Simulation summary

AlNbP2I2 (P2/m, no. 10) / PBE+D3(BJ) / volumetric mass density 5.106 g/cc / nearest-neighbor distance averaged over all atoms 2.552 angstrom / lattice constant a 6.075 angstrom / b 3.705 angstrom / length of lattice vector c 6.426 angstrom / conventional-cell β 101.6 degrees
NaMgAs (P63/mmc, no. 194) / PBE / atomic volume 23.2 Å³ per atom; vs lab value: NaMgAs (P4/nmm): volume 23.26 Å³/atom (diffraction)
SnSi3C2Ge2 (Cmm2), at 2.5 GPa / r²SCAN / electronic DOS in a window of about ±0.2 eV centered on the Fermi energy 0.192 states/eV per atom
MnVBi2 (P-3m1, no. 164) / PBEsol / electronic DOS in a window of about ±0.2 eV centered on the Fermi energy 0.966 states/eV per atom / average Fermi velocity 2.630 10⁵ m/s / spin polarisation of the electronic states near the Fermi level 45.91 % / maximum local spin moment 3.421 μB
Fe2CS (Pmc21, no. 26) / PET-OMat-S (machine-learned potential) / enthalpy of formation 0.05 eV/atom
InVAs2I2 (Cm, no. 8) / PBE+D3(BJ) / enthalpy of formation -0.24 eV/atom
α-GeSe (Pnma) / HSE06 / calculated minimum direct energy gap 1.434 eV; vs lab value: smallest direct gap 1.15 eV (single crystal, room-temperature absorption)
Ba3Zr2SnO9 (P-3m1) / rigid-ion Morse (force field) / lowest optical phonon frequency at Γ (imaginary shown as negative) 103.9 1/cm
BaAgAs (P63/mmc, no. 194) / LDA / isotropic shear modulus μ (Hill approximation) 34.91 GPa / Hill-averaged Young's modulus 87.32 GPa / elastic stiffness coefficient c11 128.0 GPa / elastic stiffness coefficient c12 43.52 GPa / elastic stiffness coefficient c13 33.96 GPa / elastic stiffness coefficient c33 71.20 GPa
AlCu (Pmmn, no. 59) / PBE+D3(BJ) / electronic DOS in a window of about ±0.2 eV centered on the Fermi energy 0.240 states/eV per atom / average Fermi velocity 8.405 10⁵ m/s
TaAlN2 (P-3m1, no. 164) / PBE / enthalpy of formation -0.95 eV/atom
ordered K0.5Li0.5TaO3 (R3, no. 146) / optB88-vdW / calculated minimum direct energy gap 2.803 eV
cubic SrRuO3 (Pm-3m, no. 221), under an applied pressure of 2.5 GPa / PBEsol / net spin moment 0.27 μB/atom; vs lab value: SrRuO3 (GdFeO3-type orthorhombic perovskite, Pnma) at ambient pressure: saturation moment per atom 0.32 μB (approximate)
Fe2PtNi (P2/m, no. 10), biaxially strained by +1.5% in the (001) plane / RPBE / electronic DOS in a window of about ±0.2 eV centered on the Fermi energy 0.966 states/eV per atom / average Fermi velocity 2.978 10⁵ m/s / spin polarisation of the electronic states near the Fermi level -65.43 % / maximum local spin moment 2.903 μB
ordered Ta0.5Nb0.5C (P-6m2, no. 187), biaxially strained by -1.2% in the (11-20) plane / PET-OMat-S (machine-learned potential) / elastic strain energy 6.080 meV/atom / mean biaxial stress (tension positive) -6.946 GPa
FeZn (Pm-3m, no. 221) / optB86b-vdW (remark: without LO-TO splitting) / ω_max(Γ) 265 1/cm